Calculated properties

crystal, space group, case, functional, remark, result, measured
monoclinic La₆AgAuO₁₂, C2/m, -4.5% (001) biaxial strain, PBEsol, -, "energy relative to the unstrained cell 53.89 meV/atom; mean in-plane stress, positive in tension -12.91 GPa", -
orthorhombic Co₅Ni₆Al, Immm, -, TM, doubtful: it includes the strain energy of another functional's geometry, energy of formation -0.11 eV per atom, -
LaY2RhPd2Sn3, Amm2, -, r²SCAN, -, reflectance at 589 nm 46.26 %; refractive index at 589 nm 3.410; extinction coefficient at 589 nm 2.436; refractive index at 193 nm 1.290; extinction coefficient at 193 nm 2.083, -
monoclinic CoI₃, C2/m, uniaxial strain ∥ [010]: -1.6%, r2SCAN+rVV10, -, "energy relative to the unstrained cell 1.682 meV/atom; uniaxial stress, positive in tension -1.039 GPa", -
monoclinic RhFeP₂, P2₁/m, -, r²SCAN, doubtful: it includes the strain energy of another functional's geometry, energy of formation -0.57 eV per atom, -
tetragonal Sr₂NiO₃F, P4/nmm, -, optB86b-vdW, doubtful: it includes the strain energy of another functional's geometry, energy of formation -2.57 eV per atom, -
orthorhombic Zr₃AlN, Cmcm, "+3% strain along [010], no Poisson relaxation", r2SCAN-L, -, calculated band gap 0.00 eV, -
monoclinic C₆H₁₀F₆N₂Si, P2/c, -, PET-MAD-S 1.6+D3(BJ) (machine-learned potential), -, volume 9.1 Å³ per atom, "volume = 9.40 Å³/atom (100 K, diffraction)"
La2YIn3Se6, C2/m, -, SCAN, -, calculated band gap 1.29 eV, -
B3N2P, Fmm2, at 3 GPa, GFN1-xTB (tight binding), -, volume 10.4 Å³ per atom, -
tetragonal V₂MnPd₉, P4/mmm, -, PBEsol+SOC, -, "density of states within about 0.4 eV of the Fermi level 0.895 states/eV per atom; largest spin moment on one atom 3.948 μB; largest orbital moment on one atom, in size 0.012 μB", -
Mg2RuGa, P63/mmc, -, HSE06, doubtful: it includes the strain energy of another functional's geometry, energy of formation -0.25 eV per atom, -
monoclinic In₆N₂P₃Sb, Pm, +0.5% (010) biaxial strain, r²SCAN, -, "density of states within about 0.4 eV of the Fermi level 0.088 states/eV per atom; energy relative to the unstrained cell 0.363 meV/atom; mean in-plane stress, positive in tension 0.635 GPa", -
orthorhombic Nb₃Mo₁₃, Amm2, at 10 GPa, r²SCAN, -, longest distance from Mo to its first shell of neighbours 2.738 Å; change in volume -3.619 %, -
paramontroseite VO2, Pnma, -1.6% biaxial strain in the (010) plane, PBEsol, -, volume 10.1 Å³ per atom, unstrained VO2 (Pnma): volume = 11.21 Å³/atom (diffraction)
rhombohedral As₂S₂Se, R3m, -1% (0001) biaxial strain, PBEsol+D3, -, calculated band gap 0.74 eV, "unstrained As2S2Se (amorphous): optical gap = 1.79 eV (298 K, photon energy where absorption coefficient is about 8 cm-1, optical transmission)"
Al3B4N6As, R3m, -0.8% biaxial strain in the (0001) plane, PBEsol, -, volume 8.8 Å³ per atom, -
rhombohedral TaMoCo₃Cu, R3m, -, r2SCAN+rVV10, -, energy of formation 0.00 eV per atom, -
monoclinic C₁₀H₅F₅Fe, P2₁/m, at 3 GPa, r2SCAN+D3(BJ), -, volume 9.1 Å³ per atom, "C10H5F5Fe (P21/m) at ambient pressure: volume = 10.81 Å³/atom (100 K, diffraction)"
Sc2InS, R-3m, +3% uniaxial strain along [1-100], r²SCAN, -, mean transverse strain -0.818 %, -
tetragonal HgInGa₄Se₈, P-42m, -, TASK, -, calculated band gap 0.00 eV, -
cubic Ti₃GeO, Pm-3m, using the Ti₃PbO cell parameters, r2SCAN+SOC, -, "density of states within about 0.2 eV of the Fermi level 0.708 states/eV per atom; largest spin moment on one atom 1.005 μB; largest orbital moment on one atom, in size 0.011 μB", -
orthorhombic KLaHf₂O₆, Amm2, relaxed from the Cm phase, MACE-MPA-0 (machine-learned potential), -, energy relative to the Amm2 structure 0.00 meV/atom, -
tetragonal AuH₄WNTe₄, I-4, -, r2SCAN+D3(BJ), doubtful: two programs disagree under rev-vdW-DF2, mean electron mass 1.33 electron masses, -